How well do first-principles methods describe C5H11MnNO6 (Cc)?

Volume
- calculated, r2SCAN+U+rVV10: 9.21 Å³/atom
- expt.: 9.50 Å³/atom (diffraction)
- expt.: 9.50 Å³/atom (diffraction)

Néel temperature
- calculated, r2SCAN+U+rVV10: 9.3 K
- expt.: 8.5 K (roughly, by magnetometry)